DFT-PBE predicts that Ti5Te4 (I4/m) (P = 2 GPa) has a volume of 21 Å3/atom. In the lab, Ti5Te4 (I4/m) at ambient pressure shows a volume of 21.65 Å³/atom (diffraction). DFT-PBE gives vanadium mononitride (Fm-3m) (P = 9 GPa) a volume of 9 Å3/atom. When VN (Fm-3m) at ambient pressure is measured, the volume is 8.79 Å³/atom (diffraction). PET-MAD-S 1.6 (machine-learned potential) predicts that 18H-silicon carbide (ε_biax = +2% in the (11-20) plane) has a volume of 11 Å3/atom. In the lab, unstrained SiC (R3m) shows a volume of 10.33 Å³/atom (diffraction). SevenNet-l3i5+D3(BJ) (machine-learned potential) gives CdZn3S2Se2 (P3m1) (at 8 GPa) a volume of 20 Å3/atom. DFT-PBE predicts that cubic pyrochlore lead pyrotantalate has a volume of 14 Å3/atom. EAM (force field) gives PtAgCu3 (Cm) a volume of 13 Å3/atom. GFN1-xTB (tight binding) predicts that Mo3ReS8 (P-6m2) (at 1.5 GPa) (remark: doubtful: it relaxed to a cell whose proportions differ from the given one's by over 8%) has a volume of 17 Å3/atom. DFT (r2SCAN) predicts that Ti2HfO5 (Cm) (ε_biax = +2.4% in the (001) plane) has a volume of 12 Å3/atom. DFT-PBEsol gives orthorhombic NiGe (Pnma) (-1.2% biaxial strain in the (001) plane) a volume of 13 Å3/atom. As measured, unstrained NiGe (Pnma) has a volume of 13.40 Å³/atom (diffraction). RPBE+D3 gives InGaSb2 (P3m1) (+3% uniaxial strain along [1-100]) a volume of 33 Å3/atom. DFT-PBEsol gives ordered W0.5Mo0.5O3 (I4/mmm) a volume of 14 Å3/atom. DFT-PBE predicts that ScAu2FeO4 (C2/m) (ε_biax = +1% in the (001) plane) has a volume of 14 Å3/atom.